Benchmark for UTe4Br5 (P-1)

### Volume
| source | value | notes |
|---|---|---|
| r²SCAN+rVV10 | 35.18 Å³/atom | calculated |
| experiment | 35.16 Å³/atom | diffraction |